Benchmark for hexagonal Ce3Al

Lattice constant c. Calculations give 5.376 Å with HSEsol, 5.3 Å with DFT (PBE), 5.335 Å with DFT (r2SCAN), 5.084 Å with PBE+D3, 5.272 Å with AM05, 5.277 Å with DFT (PBEsol), 5.283 Å with r2SCAN+rVV10, 5.309 Å with rVV10, 5.26 Å with revTPSS, 5.446 Å with BLYP, 5.265 Å with r2SCAN+D3, 5.442 Å with PBE0, 5.453 Å with hybrid DFT (HSE06) and 5.177 Å with DFT (LDA). Measurements give 5.462 Å (α, A3), 5.451 Å (diffraction), 5.45 Å (hexagonal) and 5.42 Å (polycrystal, X-ray diffraction).

Volume. Calculations give 26.03 Å³/atom with r2SCAN+D4, 25.78 Å³/atom with DFT (PBE), 25.88 Å³/atom with PET-OMat-S (machine-learned potential), 31.59 Å³/atom with B3LYP, 30.24 Å³/atom with PBE0, 25.64 Å³/atom with MS2, 30.33 Å³/atom with LAK, 25.87 Å³/atom with optB88-vdW, 30.18 Å³/atom with hybrid DFT (HSE06), 26.67 Å³/atom with revPBE, 26.43 Å³/atom with DFT (r2SCAN), 29.78 Å³/atom with r2SCANh, 24.52 Å³/atom with DFT (PBEsol) and 23.64 Å³/atom with DFT (LDA). Measurements give 29.27 Å³/atom (diffraction).

Formation energy. Calculations give -0.316 eV/atom with PBE0, -0.291 eV/atom with B3LYP, -0.155 eV/atom with optB88-vdW, -0.1 eV/atom with DFT (LDA), -0.159 eV/atom with DFT (PBE), -0.212 eV/atom with vdW-DF2, -0.348 eV/atom with r2SCANh, -0.134 eV/atom with vdW-DF3-opt2, -0.231 eV/atom with SCAN, -0.122 eV/atom with DFT (PBEsol), -0.381 eV/atom with r2SCAN0, -0.134 eV/atom with optB86b-vdW, -0.303 eV/atom with hybrid DFT (HSE06) and -0.212 eV/atom with DFT (r2SCAN). Experiment gives -110 kJ/mol, or -0.28 eV per atom (formation enthalpy, give or take 0.02, at 300 K, by direct isoperibol calorimetry) and -22 kcal/mol, or -0.239 eV/atom (formation enthalpy, 298 K).

Lattice constant a. Calculations give 7.151 Å with hybrid DFT (HSE06), 6.71 Å with r2SCAN+rVV10, 6.702 Å with DFT (PBE), 7.056 Å with HSEsol, 7.197 Å with r2SCAN0, 6.69 Å with MS2, 7.289 Å with B3LYP, 7.111 Å with r2SCANh, 6.495 Å with DFT (LDA), 7.089 Å with LAK, 6.828 Å with BEEF-vdW, 6.764 Å with DFT (r2SCAN), 7.165 Å with PBE0 and 6.672 Å with vdW-DF3-opt2. Measurements give 7 Å (polycrystal, X-ray diffraction), 7.043 Å (diffraction), 7.05 Å (α, A3) and 7.04 Å (α, hexagonal).

Density. Calculations give 7.03 g/cm³ with DFT (r2SCAN) and 7.203 g/cm³ with DFT (PBE). Experiment gives 6.342 g/cm³ (hexagonal, X-ray density).

Band gap. Calculations give 0.00 eV with DFT (PBE), 0.00 eV with DFT (PBEsol) and 0.00 eV with DFT (r2SCAN). Measurements give 0 eV (α, Ni3Sn type, a metal, no gap).